Calculated properties

CaMoO$_6$Sr$_2$ in Fm$\bar{3}$m, at 1.5 GPa by PBE0@PBE -> calculated minimum direct band gap 4.631 eV [measured: CaMoO6Sr2 (P21/c) at ambient pressure: band gap = 2.7 eV (powder, diffuse reflectance)]
BeCdO$_2$ in P3m1 by DFT-HSE06 -> calculated minimum direct band gap 0.548 eV
CdInAlO4 in R3m, +1% uniaxial strain along [11-20] by DFT-PBEsol (remark: doubtful: the differences between the cells may be largely numerical noise or rounding) -> effective mass of electrons 0.22 mₑ
silicon dioxide in Fd$\bar{3}$m, -2.4% [111] uniaxial strain by Vashishta (force field) (remark: without LO-TO splitting) -> maximum zone-center phonon frequency (no LO-TO splitting) 596 cm-1 [measured: unstrained SiO2 (P42/mnm): highest zone-centre phonon = 966.2 cm⁻¹ (Raman)]